Simulation summary

compound; space group; case; theory; remark; result; experimental value
Sr2GaNbO6; #87; (1 0 0) facet, 11.1 Å thick layer; N12; doubtful: it includes the strain energy of another functional's geometry; γ_surf 1.11 J/m²; -
LaScO3; #187; (11-20) facet, 14.8 Å thick layer; HSE06; -; calculated bandgap 1.91 eV; bulk LaScO3 (Pnma): band gap 6.0 eV (onset of optical conductivity)